Computed values

HSE06 predicts that the (010) surface of Ca3SiO4Br2 (space group P-1) (14.6 Å film) has a calculated minimum direct energy gap of 5.455 eV. PBEsol gives a neutral Sn vacancy (2-fold site) in CaFeSn₃ (space group I4mm) (supercell size: 25 atoms, reference: pure elements) a ΔEf of 0.95 eV. AM05 predicts that the (100) surface of YZnRhGe2 (space group I-4m2) (6.0 Å film) has a vacuum work function of 3.90 eV. PBEsol predicts that ordered Zn₀.₇₅Cd₀.₂₅GeN₂ (space group P1) has a me* of 0.17 mₑ. r2SCAN gives Lu₂NbVO₈ (space group C2) (remark: doubtful) a hole effective mass mh* harmonically averaged over directions of 2.142 mₑ. r2SCAN predicts that CoNi₄Al₅ (space group C2/m) has a lattice parameter a of 12.17 angstrom, a cell length b of 4.030 angstrom, a lattice parameter c of 4.945 angstrom, a volumetric mass density of 6.107 g/cm³, a mean nearest-neighbour distance of 2.447 angstrom and an interaxial angle β in the conventional cell of 106.0 degrees. r2SCAN predicts that N substituting for Se (6-fold site) in Ti3Se4 (space group P63/m) (12.5% N) has an electronic density of states near the Fermi level (within about 0.4 eV) of 0.620 states/eV per atom. r2SCAN gives Sb substituting for S (site 2 of 3) in BeY₃CrS₇ (space group P6₃) (on 1 of 14 sublattice sites) (remark: not the ground state) a lattice parameter a of 9.620 angstrom, a lattice parameter c of 6.096 angstrom, a ⟨d⟩ from the doped site to its 2 NNs of 2.715 angstrom and a volumetric strain based on volume per atom of 2.543 %. rigid-ion Morse (force field) predicts that geikielite (MgTiO3) (space group R-3) has a volume per atom of 10.6 Å³ per atom. When it is measured, the volume is 10.25 Å³/atom (diffraction). M11 predicts that a neutral O vacancy (5-fold site) in Sr₂ScSbO₆ (space group C2/m) (supercell of 30 atoms) has a calculated widest band gap in the vicinity of the Fermi level of 8.953 eV and a calculated gap between the highest occupied and lowest unoccupied levels of 8.953 eV. LDA gives MoO₃-II a calculated widest band gap in the vicinity of the Fermi level of 1.936 eV and a calculated gap between the highest occupied and lowest unoccupied levels of 1.936 eV. Measurements on MoO3 (α) find a band gap of 3.0 eV (approximate, reported values vary from 2.7 to 3.2 eV). r2SCAN predicts that Ta substituting for W in WAs₂ (space group C2/m) (16.7% Ta-doped) has an electronic density of states near the Fermi level (within about 0.4 eV) of 0.400 states/eV per atom.